Calculated properties

| Compound | Symmetry | Case | experimental value | Functional | Remark | Result |
|---|---|---|---|---|---|---|
| A15 Cr$_3$Pt | - | under an applied pressure of 3 GPa | Cr3Pt (Pm-3n) at ambient pressure: volume = 13.08 Å³/atom (diffraction) | PBEsol | - | V/N 12.2 A^3/atom |
| Li$_2$GeSe$_3$ | Cc | - | - | r²SCAN | - | volumetric mass density 3.766 g/cc; mean nearest-neighbour (NN) spacing 2.395 angstrom; cell parameter a 6.923 angstrom; lattice parameter b 12.55 angstrom; lattice constant c 6.779 angstrom; lattice angle β of the conventional cell 104.5 deg |
| Cs$_2$KCuF$_6$ double perovskite | - | - | - | HSEsol | - | V/N 17.4 A^3/atom |
| La$_3$MoO$_6$ | R$\bar{3}$ | - | - | HSE06 | not the ground state | electron effective mass 1.72 m_e |
| Sc$_3$Pd$_2$Ga$_3$Si | P$\bar{6}$2m | - | - | LDA | - | V/N 16.5 A^3/atom |
| Co$_2$GeS$_4$ | I$\bar{4}$2m | - | - | PET-OMat-S (machine-learned potential) | doubtful: it relaxed to a cell whose proportions differ from the given one's by over 8% | B$_0$ 41 GPa |
| IrAl4 | R-3m | - | - | PBEsol+SOC | - | DOS within ~0.2 eV of E$_F$ 0.423 states/eV per atom |
| NaAgF$_2$ | P2$_1$/m | +2% [100] uniaxial strain | - | PBEsol | - | energy relative to the unstrained structure 0.770 meV/atom; σ$_{uniaxial}$ (tensile > 0) 0.903 GPa |
| Ag$_2$Al | I4/mmm | - | - | EAM (force field) | doubtful: it relaxed to a cell whose proportions differ from the given one's by over 8% | V/N 17.5 A^3/atom |
| ordered Cs$_{0.5}$Na$_{0.5}$LiSnS$_2$ | Cm | - | - | HSE06 | - | computed bandgap energy 2.08 eV |
| TaVPt$_6$ | Cmmm | +2.4% (001) biaxial strain | - | vdW-DF | - | computed bandgap energy 0.00 eV |
| Ra2YMoO6 | Fm-3m | - | - | HSE06 | - | DOS within ~0.2 eV of E$_F$ 0.323 states/eV per atom; Hill-averaged shear modulus G$_H$ 77.46 GPa; Young's modulus E in the Hill approximation 198.1 GPa; elastic tensor component C$_{11}$ 272.5 GPa; elastic tensor component C$_{12}$ 87.83 GPa; elastic tensor component C$_{44}$ 68.86 GPa |
| ScSbNi$_2$O$_6$ | R3 | - | - | PET-OMat-S (machine-learned potential) | not the ground state | V/N 11.2 A^3/atom |
| Zn$_2$LaPtGa | I4mm | - | - | AM05 | - | DOS within ~0.2 eV of E$_F$ 0.621 states/eV per atom |
| post-perovskite MgGeO$_3$ | Cmcm | -0.5% (100) biaxial strain | unstrained MgGeO3 (Pbca): optical gap = 5.68 eV (polycrystal, 295 K, diffuse reflectance) | vdW-DF2 | - | computed direct band gap 2.847 eV |
| CuAu-type CuInS$_2$ | - | - | CuInS2 (I-42d): highest zone-centre phonon = 328 cm⁻¹ (infrared spectroscopy) | LDA | without LO-TO splitting | maximum zone-center phonon frequency (no LO-TO splitting) 319 cm-1 |
| PtZnSi$_4$N$_4$ | P4$_2$/mcm | - | - | r²SCAN | - | lowest optical-branch frequency at the BZ center (negative for an imaginary mode) -30.67 cm-1 |
| AuCl | I4$_1$/amd | +3% biaxial strain in (001), no Poisson relaxation | - | PBEsol | - | computed direct band gap 1.849 eV |
| ordered K$_{0.5}$Li$_{0.5}$GaS$_2$ | I$\bar{4}$ | - | - | PET-OMAD-S (machine-learned potential) | without LO-TO splitting | maximum zone-center phonon frequency (no LO-TO splitting) 361 cm-1 |
| ordered Cd$_{0.25}$Hg$_{0.25}$Zn$_{0.5}$Se | Cm | +2% [100] uniaxial strain | - | B1WC | - | computed bandgap energy 1.16 eV |
| ordered LiGaSe$_{1.5}$Te$_{0.5}$ | C2 | +1% (010) biaxial strain | - | PBEsol | - | energy relative to the unstrained structure 0.774 meV/atom; avg. in-plane stress (+ = tension) 0.502 GPa |
| Hf$_3$TaCN$_3$ | Pm$\bar{3}$m | - | - | PBEsol | without LO-TO splitting | maximum zone-center phonon frequency (no LO-TO splitting) 602 cm-1 |
| CsKLi$_2$ZrSe$_4$ | P2 | -2% [100] uniaxial strain | - | PBEsol | without LO-TO splitting | maximum zone-center phonon frequency (no LO-TO splitting) 426 cm-1 |
| dhcp Cu | - | - | Cu (Fm-3m): volume = 11.49 Å³/atom (180 K, diffraction) | r²SCAN | - | V/N 11.5 A^3/atom |
| MgGeSnS$_3$ | P3m1 | - | - | HSE06 | - | computed direct band gap 0.834 eV |
| ordered MgZn$_2$Sb$_{1.5}$As$_{0.5}$ | Cm | - | - | HISS | - | computed bandgap energy 0.00 eV |
| LiRu | P-6m2 | - | - | PBEsol | - | computed bandgap energy 0.00 eV |
| Mg$_4$LaAg | P4/mmm | with the lattice vectors of Mg$_4$ScAg | - | r²SCAN | - | DOS within ~0.2 eV of E$_F$ 0.511 states/eV per atom |
| SrCaPt$_2$Ga | Imm2 | - | - | HSE06 | - | lowest optical-branch frequency at the BZ center (negative for an imaginary mode) 85.25 cm-1 |
| RbCa4P2As | P4/mmm | - | - | MS1 | - | V/N 35.4 A^3/atom |
| ordered Al$_2$Se$_{1.5}$S$_{1.5}$ | Cm | +1% [001] uniaxial strain | - | PBEsol+D3(BJ) | - | computed bandgap energy 1.44 eV |
| La$_2$NbAsO$_8$ | I$\bar{4}$m2 | - | - | r²SCAN+rVV10 | - | LaNbO$_4$–LaAsO$_4$ mixing energy (I41/amd endmembers as reference) 1.086 meV/atom |